Simulation summary

DFT-r2SCAN run on HfN [P63/mmc, hexagonal], +0.5% biaxial strain parallel to (0001) (remark: doubtful: it includes the strain energy of another functional's geometry) finished: E(ε) − E(0) = 0.633 meV atom⁻¹
DFT-r2SCAN run on HfZr2TiO8 [I-4, tetragonal], +1% biaxial strain parallel to (001) finished: unit-cell edge length a = 5.075 Å, c lattice constant = 10.38 Å, density = 6.668 g cm⁻³, ⟨dNN⟩ = 1.982 Å, shortest O–X distance (X in the first shell) = 1.861 Å, maximum distance from O to its first-shell neighbors = 2.215 Å
DFT-PBE run on GaTaO4 [I41/amd, tetragonal] finished: formation energy per atom = -2.33 eV/atom
GLLB-SC run on Si3CO8 [C2, monoclinic], (001)-plane biaxial strain: +1.5%, cell clamped out of plane finished: calculated minimum vertical band gap = 9.800 eV
DFT-PBEsol run on HfCo2 [Fd-3m, cubic] (remark: without LO-TO splitting) finished: ω_max(Γ) = 327 cm-1
SevenNet-0 (machine-learned potential) run on TiO2 [P6222, hexagonal], -3% biaxial strain parallel to (11-20) finished: atomic volume = 19.7 A^3/atom; vs measured: unstrained TiO2 (P42/mnm): volume 10.39 Å³/atom (300 K, diffraction)
DFT-HSE06 run on ordered Sn0.625Ge0.375O [Cm, monoclinic] finished: calculated band-gap energy = 1.37 eV
AM05 run on BaB6 [Pm-3m, cubic], -1.5% biaxial strain parallel to (111) finished: min. optical phonon freq. at Γ (imag. as negative) = 174.5 cm-1